crystal, symmetry, system, method, average volume per atom [Å3/atom], expt.
ordered Ge0.625Si0.375, P3m1, under uniaxial strain of +0.5% in the [11-20] direction, Tersoff (force field), 22, -
cubic PbTiO3, Pm-3m, at 2.5 GPa, MACE-MPA-0+D3(BJ) (machine-learned potential), 12, PbTiO3 (P4mm) at ambient pressure: volume 12.63 Å³/atom (diffraction)
SnHfSiO6, P2, -, DFT (LDA), 20, -
Bi2TeO6, Cmce, -, MACE-MPA-0 (machine-learned potential), 14, -
ordered PbSe0.875Te0.125, C2/m, (100) plane strained biaxially by -2%, GFN1-xTB (tight binding), 26, -
GaBN2, R3m, at 20 GPa, PET-OMat-S (machine-learned potential), 8, -
ordered ReS0.25Te1.75, P3m1, -, rev-vdW-DF2, 25, -
AlGaO3, Pnma, -, DFT-PBE, 10, -
Pb2FeNbO6, P4/mmm, -, PET-OMat-S (machine-learned potential), 13, -
NbMoS3Se, P3m1, at 3 GPa, PBE+D3(BJ), 18, -
NiAs-type chromium monotelluride, P63/mmc, under uniaxial strain of +1% in the [11-20] direction, DFT-r2SCAN, 24, unstrained CrTe (P63/mmc): volume 21.31 Å³/atom (diffraction)
ordered Si0.25Ge0.75, P3m1, (0001) plane strained biaxially by +1%, CHGNet 0.3.0 (machine-learned potential), 23, -
Ta5CB4, R-3m, 3 GPa, SevenNet-0 (machine-learned potential), 12, -
KLaCrO3, C2, (001) plane strained biaxially by +0.8%, DFT-PBEsol, 15, -
HfAu2, I4/mmm, -, DFT-r2SCAN, 18, -
niobium phosphide (NbP), Fm-3m, -, revPBE, 16, -